Computed values

Q: What does DFT-r2SCAN give for Al1 As3 Ga1 In2 Sb1 (space group No. 38) (Amm2 order with 100% unlike pairs) (remark: doubtful: it includes the strain energy of another functional's geometry)?
A: The ΔE relative to the Pmm2 configuration is 10.52 meV/atom.

Task: estimate the PET-MAD-S 1.6 (machine-learned potential) result for Mo3 P5 Ta1 W1 (space group No. 156).
Answer: single-crystal elastic constant C44 150.5 GPa

Task: estimate the DFT-PBEsol result for an ultrathin sheet of P.
Answer: EA 4.25 eV

Q: What does DFT-PBE give for Ta2O5 (space group Cmmm) (+1.6% biaxial strain in the (001) plane, other dimensions held)?
A: The theoretical E$_g$ is 2.22 eV.
Measurements on unstrained Ta2O5 (phase not stated) find a band gap of 3.9 eV.

Q: What does DFT-PBE give for Ni3 Pd1 Si8 (space group No. 65)?
A: The atomic volume is 14.3 A^3/atom.

Q: What does DFT-PBE give for Mo3 N6 Ta1 W2 (space group No. 156)?
A: The theoretical E$_g$ is 0.00 eV.

Q: What does WC give for Ni2CoSn (space group F-43m) (remark: not the ground state)?
A: The frequency of the lowest Γ-point optical mode (negative values denote imaginary frequencies) is 188.6 cm^-1.

Task: estimate the DFT-r2SCAN result for Mn1 O6 Si2 Zn1 (space group No. 15).
Answer: largest atomic spin magnetic moment 4.580 μB

Task: estimate the DFT-PBEsol result for Ge2 O6 Ti1 Zr1 (space group No. 225).
Answer: calculated density 5.077 g/cm³, mean NN distance 2.108 Å, a 7.924 Å and average distance from the Ge site to its 12 nearest neighbors 2.802 Å

Task: estimate the DFT-r2SCAN result for an ultrathin sheet of Bi2 Cd1 S6 Sn1 (remark: doubtful).
Answer: EA 5.41 eV

Q: What does rev-vdW-DF2 give for Hf1 Se2 Te2 W1 (space group No. 156)?
A: The electronic DOS in a window of about ±0.2 eV centered on the Fermi energy is 0.293 states/eV per atom.

Task: estimate the PBE+D3(BJ) result for S5 Se5 Sn3 Ti2 (space group No. 156) (+1.5% biaxial strain in the (0001) plane).
Answer: strain energy 4.075 meV/atom and average in-plane normal stress (+ tensile, − compressive) 1.974 GPa

Task: estimate the DFT-PBE result for Cu1 Ga1 S1 Te1 (space group No. 24) (-1.6% biaxial strain in the (010) plane) (remark: doubtful: the gap is so narrow that the bands may be inverted).
Answer: effective mass of electrons 0.06 mₑ

Task: estimate the vdW-DF result for PbAs2O6 (space group P-31m).
Answer: bulk modulus B$_0$ 97 GPa

Task: estimate the DFT-r2SCAN result for N6 Nb1 Ta5 (space group No. 8) (+1% uniaxial strain along [100]).
Answer: atomic volume 11.4 A^3/atom

Task: estimate the HSEsol result for B2NSb (space group P-6m2).
Answer: theoretical E$_g$ 0.00 eV

Task: estimate the DFT-HSE06 result for ordered LiCl$_{0.2}$Br$_{0.8}$ (space group No. 139).
Answer: theoretical lowest direct bandgap 6.319 eV

Q: What does PW91 give for an ultrathin sheet of Mo1 Nb1 S4 (+1% uniaxial strain in its plane, at right angles to a shortest lattice vector)?
A: The work function φ is 6.09 eV.

Q: What does CHGNet 0.3.0 (machine-learned potential) give for Al2 Ca1 O6 Sr1 (space group No. 123) (remark: without LO-TO splitting)?
A: The highest phonon wavenumber at q = 0 (without LO–TO splitting) is 609 cm^-1.

Q: What does EAM (force field) give for tetrataenite (NiFe) (+0.8% uniaxial strain along [001])?
A: The frequency of the lowest Γ-point optical mode (negative values denote imaginary frequencies) is 196.2 cm^-1.

Q: What does Stillinger-Weber (force field) give for Cd4 S2 Se1 Te1 (space group No. 156)?
A: The G$_{Hill}$ is 30.33 GPa, the E$_{Hill}$ is 76.42 GPa, the single-crystal elastic constant C11 is 92.90 GPa, the single-crystal elastic constant C12 is 33.18 GPa, the single-crystal elastic constant C13 is 30.76 GPa and the single-crystal elastic constant C33 is 102.7 GPa.

Task: estimate the DFT-r2SCAN result for TiMoGe2Si2 (space group F222).
Answer: atomic volume 14.6 A^3/atom

Task: estimate the DFT-PBEsol result for Ag2 As1 F1 O3 (space group No. 15) (-4.5% uniaxial strain along [100]).
Answer: atomic volume 14.1 A^3/atom

Q: What does Stillinger-Weber (force field) give for an ultrathin sheet of ordered W$_{0.5}$Mo$_{0.5}$Te$_2$?
A: The in-plane ⟨Y$_{2D}$⟩ is 82.09 N/m.

Q: What does PBE+D3(BJ) give for 3R-MoSSe?
A: The a is 3.216 Å, the lattice parameter c is 18.39 Å, the calculated density is 6.259 g/cm³ and the mean NN distance is 2.444 Å.

Q: What does PET-MAD-S 1.6 (machine-learned potential) give for ordered Sc$_{0.75}$In$_{0.25}$N (space group No. 12) (C2/m order with 46% unlike pairs)?
A: The atomic volume is 11.7 A^3/atom.

Task: estimate the r2SCAN+D3(BJ)-ATM result for ordered W$_{0.5}$Mo$_{0.5}$S$_2$ (space group No. 187).
Answer: ΔE$_f$ -1.03 eV atom⁻¹

Q: What does r2SCAN+D3(BJ) give for Al1 Bi1 Sb2 Te6 (space group No. 160) (+0.8% biaxial strain in the (0001) plane)?
A: The strain energy is 0.942 meV/atom and the average in-plane normal stress (+ tensile, − compressive) is 0.591 GPa.

Task: estimate the vdW-DF-cx result for HfZr3N4 (space group C2/m) (-1.2% uniaxial strain along [100]).
Answer: electronic DOS in a window of about ±0.4 eV centered on the Fermi energy 0.301 states/eV per atom

Q: What does PBE0@PBE give for Nb1 O8 Ta1 Y2 (space group No. 21) (+2.4% uniaxial strain along [001])?
A: The theoretical E$_g$ is 4.64 eV.

Q: What does PET-OMAD-S (machine-learned potential) give for tetragonal MoB (+1% biaxial strain in the (100) plane)?
A: The atomic volume is 10.3 A^3/atom.
Measurements on unstrained MoB (I41/amd) find a volume of 10.23 Å³/atom (diffraction).

Q: What does DFT-PBE give for ordered Hf$_{0.5}$Zr$_{0.5}$O$_2$ (space group No. 65)?
A: The ΔE$_f$ is -3.46 eV atom⁻¹.